Calculated properties

B3 Ga1 P4 (Imm2, No. 44), under 3 GPa pressure; r2SCAN+rVV10; average volume per atom: 16.4 A^3/atom
pyrite-type titanium dioxide; PBEsol; average volume per atom: 9.5 A^3/atom; vs expt.: TiO2 (P42/mnm): volume = 10.41 Å³/atom (diffraction)
Ge (germanium), under 8 GPa pressure; PBE+D3(BJ); average volume per atom: 21.0 A^3/atom; vs expt.: Ge (Fd-3m) at ambient pressure: volume = 22.64 Å³/atom (298 K, diffraction)
Mo2C (dimolybdenum carbide) (Pbcn, No. 60), under 5 GPa pressure; LDA; average volume per atom: 11.8 A^3/atom
ZnSiN2 (zinc silicon nitride) (P-6m2, No. 187); LDA; average volume per atom: 11.0 A^3/atom
Hf1 Ni1 Pt2 Si4 (Pm, No. 6); PET-OMat-S (machine-learned potential); average volume per atom: 15.5 A^3/atom
Ag1 Al1 O1 Se1 (Pmm2, No. 25), under 1.5 GPa pressure; PBE+D3(BJ); average volume per atom: 21.1 A^3/atom
Au1 Cu3 Ge4 (P2/m, No. 10); PBEsol; average volume per atom: 16.2 A^3/atom